Computed values

1. triclinic BaSi7P10 [P1], +1.6% biaxial strain parallel to (001): SCAN (remark: doubtful) hole effective mass (harmonic mean over directions) 1.398 m₀
2. monoclinic AgSbS16F6 [C2/c], under 2 GPa: HSE06+D3(BJ) softest optical mode frequency at q = 0 (negative if unstable) 29.82 cm^-1
3. trigonal PtPd2Te3Se3 [P3m1]: DFT-r2SCAN cell length a 3.921 Å, c-axis length 15.42 Å, density 8.312 g/cm³, average nearest-neighbor distance 2.614 Å
4. NiAs-type BaO [P63/mmc]: r2SCANh average volume per atom 20 Å3/atom
5. tetragonal Ti4WCu3 [P4/mmm]: DFT-r2SCAN average volume per atom 15 Å3/atom
6. orthorhombic PbCdSn2TeSe3 [Pmm2]: MACE-MPA-0 (machine-learned potential) energy per atom referenced to the Pmmm atomic arrangement -4.030 meV per atom
7. hexagonal TiC [P-6m2]: SCAN average volume per atom 11 Å3/atom [expt.: TiC (Fm-3m): volume 10.13 Å³/atom (diffraction)]
8. trigonal W2RuPd2Si4 [P3m1], constrained to the W2RuNi2Si4 lattice: DFT-r2SCAN bulk elastic modulus 292 GPa
9. tetragonal Mn2FeAl3 [P4/mmm]: PBEsol+SOC magnetic moment 0.0 Bohr magnetons per atom
10. monoclinic Sn4PtS10 [C2/m]: rev-vdW-DF2 E_f -0.5 eV per atom
11. orthorhombic Ga2SSe2 [Immm]: PET-OMat-S (machine-learned potential) average volume per atom 22 Å3/atom
12. tetragonal Pd3Ni3GeSi5 [P4mm], [110] axis strained uniaxially by -3.6%: DFT (LDA) DOS within ~0.4 eV of E_F 0.307 states/eV per atom
13. monoclinic Au6In2Sb [C2/m]: DFT-r2SCAN (remark: doubtful: it relaxed to a cell whose proportions differ from the given one's by over 8%) calculated bandgap 0.0 eV
14. hexagonal YRu3AlP [P-6m2]: HSEsol calculated bandgap 0.0 eV
15. orthorhombic SrNb2O6 [Pmma]: DFT-r2SCAN calculated direct gap E_g,dir 3.000 eV [expt.: SrNb2O6 (P21/c): band gap 4.18 eV (powder, UV-vis diffuse reflectance absorption edge)]
16. Y2Cu2Al [Cmmm]: DFT-r2SCAN average volume per atom 20 Å3/atom
17. orthorhombic Al2STe2 [Imm2]: DFT-PBEsol calculated direct gap E_g,dir 2.260 eV
18. tetragonal MnPd4CuGa2 [P4/mmm], under 3 GPa: v2-sregTM calculated bandgap 0.0 eV
19. trigonal RaMgBiH [P3m1]: DFT-PBEsol hole effective mass (harmonic mean over directions) 0.682 m₀, G_H 22.49 GPa, isotropic Young's modulus in the Voigt–Reuss–Hill (VRH) scheme 54.89 GPa, elastic stiffness coefficient c11 78.26 GPa, elastic stiffness coefficient c12 25.32 GPa
20. orthorhombic Mg3HfTi2Ag6 [Cmmm], [100] axis strained uniaxially by +2%: AM05 magnetic moment 0.2 Bohr magnetons per atom
21. HgIn4Sb4Se [R3m]: SOGGA average volume per atom 33 Å3/atom
22. rhombohedral LaNiO2 [R-3m]: MACE-MPA-0 (machine-learned potential) G_H 40.84 GPa, isotropic Young's modulus in the Voigt–Reuss–Hill (VRH) scheme 109.4 GPa, elastic stiffness coefficient c11 159.7 GPa, elastic stiffness coefficient c12 74.78 GPa, elastic stiffness coefficient c13 88.06 GPa, elastic stiffness coefficient c33 210.6 GPa
23. orthorhombic BaSrPdAg3Ga4 [I212121]: PET-MAD-S 1.6 (machine-learned potential) average volume per atom 22 Å3/atom
24. Cr3Ga [Pm-3n]: MS-PBEl DOS within ~0.2 eV of E_F 0.699 states/eV per atom